{"compound": "MnPt2Ni9", "space_group": "P2/m, No. 10", "system": "Cu_Pt, substitution level 1/4", "method": "DFT (PBEsol)", "ΔE_sub [eV]": 0.36}
{"compound": "BiSeI", "space_group": "Pnma", "method": "DFT (r2SCAN)", "volume per atom [A^3/atom]": 35.1, "observed": "volume 32.34 Å³/atom (293 K, diffraction)"}